Pd4Hg3 (Immm) by r²SCAN => atomic volume 17.1 Å3/atom
ZrPd2Cu (I4/mmm) by GGA-PBEsol => atomic volume 15.2 Å3/atom
Pt5In2Ga (Pbam) by HSE06 => atomic volume 16.2 Å3/atom
4H-Ag (P63/mmc) by EAM (force field) => atomic volume 17.2 Å3/atom; vs experimental value: volume = 18.04 Å³/atom (diffraction)
Mn2As2O7 (C2/m) by LDA (remark: not the ground state) => atomic volume 12.1 Å3/atom; vs experimental value: volume = 12.57 Å³/atom (295 K, diffraction)
ordered HgSe0.25S0.75 (Pm) by r2SCAN+D3(BJ) => atomic volume 25.4 Å3/atom
La9CoNi2Bi3 (P-3m1) by r²SCAN => atomic volume 31.3 Å3/atom
CdZn2Se3 (Cc) by Stillinger-Weber (force field) => atomic volume 24.3 Å3/atom